Simulation summary

Within r2SCAN+U, K<sub>3</sub>TiCl<sub>2</sub>F<sub>4</sub> in No. 119 is found to have a total magnetic moment per atom of 0.00 μ_B/atom.

Within LDA against the same mixture, Nb3Ni2Si in Fd-3m (compare: mixture) is found to have a LDA energy relative to the mixture of competing phases of 48 meV atom⁻¹.

Within r2SCAN+rVV10, Ce<sub>3</sub>Cu<sub>3</sub>Sb<sub>4</sub> in No. 220 (remark: the magnetic order is undecided) is found to have a site magnetic moment (max.) of 0.98 μ_B, a saturation magnetisation μ_0M_s of 0.15 T and an E(lowest non-FM order) − E(FM) of 0.0 meV per magnetic atom.

Within r2SCAN+rVV10, RaBaSiS<sub>4</sub> in No. 62 is found to have a ΔH<sub>f</sub> of -1.90 eV atom⁻¹.

Within DFT-r2SCAN, PbGeS<sub>3</sub> in No. 14 is found to have a calculated VBM–CBM gap of 2.22 eV. In the lab, it shows a band gap of 2.57 eV (monoclinic).

HgTaO<sub>3</sub> in No. 162 was studied in r2SCAN+rVV10, where its total magnetic moment per atom equals 0.00 μ_B/atom.

Within DFT-PBEsol, Li<sub>2</sub>LaCu in No. 216 is found to have a density of 4.36 g/cc and a DOS(E<sub>F</sub>) of 0.97 per eV per atom.

Within r2SCAN+rVV10, copper(I) bromide in No. 164 is found to have a density of 5.50 g/cc, a formation energy ΔE<sub>cp</sub> relative to the most competing phases of 42 meV atom⁻¹ and a crystal binding energy relative to isolated atoms of 3.12 eV atom⁻¹. When CuBr (F-43m) is measured, the density is 5.1 g/cm³ and the cohesive energy is 557 kJ/mol (heats of formation).

Within r2SCAN+rVV10, SrRu<sub>2</sub>As<sub>2</sub> in No. 139 is found to have a G of 46 GPa and an elastic modulus (E) of 118 GPa.

MnVO<sub>4</sub> in No. 7 was studied in r2SCAN+U, where its volume equals 10.1 A^3/atom.

Within r2SCAN+U, Na<sub>11</sub>Ni<sub>5</sub>O<sub>16</sub> in No. 8 is found to have a ΔH<sub>f</sub> of -1.24 eV atom⁻¹.

monoclinic perovskite bismuth scandate was studied in DFT-HSE06, where its calculated minimum direct band gap equals 4.05 eV.

MnFe2P in Fm-3m was studied in DFT-PBE, where its total magnetic moment per atom equals 1.00 μ_B/atom.

KNaSe in No. 62 was studied in r2SCAN+rVV10, where its density equals 2.85 g/cc, its formation energy ΔE<sub>cp</sub> relative to the most competing phases equals -44 meV atom⁻¹ and its crystal binding energy relative to isolated atoms equals 2.90 eV atom⁻¹.

Within DFT-r2SCAN, Li<sub>2</sub>SnS<sub>3</sub> in No. 15 is found to have a ΔH<sub>f</sub> of -1.04 eV atom⁻¹.

AlB2-type chromium diboride (no spin) was studied in DFT-r2SCAN, where its volume equals 7.4 A^3/atom. In the lab, CrB2 (P6/mmm) shows a volume of 7.82 Å³/atom (diffraction).